DFT results

DFT (r2SCAN) gives orthorhombic GaZnScO₄ (Imma) an electron effective mass of 0.31 m_e.
DFT (r2SCAN) predicts that monoclinic Hg₂ZnMg₃O₆ (Pm) (remark: doubtful) has a hole mass (harmonic mean over directions) of 1.978 m_e.
DFT (r2SCAN) gives La4Ga2SiGe5 (C2) a volume of 23.5 Å³/atom.
r2SCAN+D3(BJ)-ATM predicts that triclinic TiCu₂BaO₃Se (P1) has a volume of 16.9 Å³/atom.
r2SCAN-L predicts that Rb2Cu2HfS4 (C222) has a volume of 24.1 Å³/atom.
DFT (PBEsol) predicts that Zr2GaP (R-3m) has a bulk modulus of 124 GPa.
HSE06+D3(BJ) gives trigonal PtZrTiS₆ (P3m1) a bulk modulus of 53 GPa.
In the lab, InTi2N (hexagonal, P63/mmc) shows a density of 6.54 g/cm³ (X-ray density). DFT (r2SCAN) gives rhombohedral InTi₂N (R-3m) a density of 6.501 g/cm³, a mean distance to the nearest neighbour of 2.317 Å, a lattice constant a of 3.067 Å, a lattice constant c of 21.12 Å and a mean distance from the Ti site to its 3 nearest neighbours of 2.094 Å.
r2SCAN+rVV10 predicts that monoclinic W₃Te₅S (Cm) has a lattice constant a of 6.024 Å, a lattice constant b of 10.43 Å, a lattice constant c of 7.371 Å, a density of 9.079 g/cm³, a mean distance to the nearest neighbour of 2.582 Å and a β of the conventional cell of 105.2 °.
optB88-vdW gives Cu2TlInSe4 (I-4) (remark: doubtful: it includes the strain energy of another functional's geometry) an energy of mixing from CuInSe2 and CuTlSe2 in the I-42d structure of 0.440 meV/atom.
WC+SOC gives hexagonal ZrP₂ (P6/mmm) a density of states within about 0.2 eV of the Fermi level of 0.586 states/eV per atom and a mean Fermi velocity of 7.089 10⁵ m/s.
DFT (LDA) predicts that tetragonal ReLi₃O₄ (I-42m) has a volume of 10.4 Å³/atom.
hybrid DFT (HSE06) predicts that rhombohedral VSc₃O₆ (R3) (remark: doubtful) has a computed band gap of 3.00 eV.
GFN1-xTB (tight binding) gives trigonal SnGeSi₄ (P3m1) (remark: without LO-TO splitting) a highest zone-center phonon of 467 cm-1.
DFT (r2SCAN) predicts that orthorhombic RuTi₂Si₂ (Immm) (remark: without LO-TO splitting) has a highest zone-center phonon of 509 cm-1.
DFT (r2SCAN) gives monoclinic ZnMgCdSSe₂ (Cc) (uniaxially strained by -1.5% along [010]) a lowest optical phonon at the zone centre (negative if imaginary) of 46.85 cm⁻¹, a mean electronic relative permittivity of 5.303 and a long-wavelength refractive index (mean over directions) of 2.303.
MACE-MPA-0 (machine-learned potential) predicts that rhombohedral ZnSiN₂ (R3m) (sheared by +6.75% between the [1-100] and [0001] axes) has an energy relative to the unstrained cell of 9.882 meV/atom and a shear stress of 4.160 GPa.
r2SCAN+SOC predicts that monoclinic Zn₄Y₃LaCa₄ (Cm) has a computed band gap of 0.00 eV.
Measurements on unstrained NiSe2 (Pa-3) find a volume of 17.65 Å³/atom (diffraction). rVV10 gives trigonal NiSe₂ (P-3m1) ((0001) biaxial strain, ε = -1.2%) a volume of 18.8 Å³/atom.
hybrid DFT (HSE06) predicts that B2NP (P3m1) (+1% biaxial strain in the (10-10) plane) has a lattice constant c of 4.890 Å, a density of 3.139 g/cm³, a mean distance to the nearest neighbour of 1.690 Å, a shortest distance from N to its first shell of neighbours of 1.601 Å, a longest distance from N to its first shell of neighbours of 1.748 Å and a strain normal to the (10-10) plane of -0.301 %.
DFT (r2SCAN) gives tetragonal SnCu₃ (I4/mmm) (remark: doubtful) a mean Fermi velocity of 10.34 10⁵ m/s.
DFT (PBEsol) predicts that triclinic AlInS₂ (P-1) has a volume of 23.2 Å³/atom.
r2SCAN+D3(BJ) predicts that monoclinic GeSnS₂Se₂ (Cm) has a computed band gap of 0.69 eV.
DFT (PBEsol) gives hexagonal SnHgSr (P6₃mc) (uniaxially strained by -2% along [0001]) a density of states within about 0.2 eV of the Fermi level of 0.134 states/eV per atom, an energy relative to the unstrained cell of 1.691 meV/atom and a uniaxial stress, positive in tension of -0.964 GPa.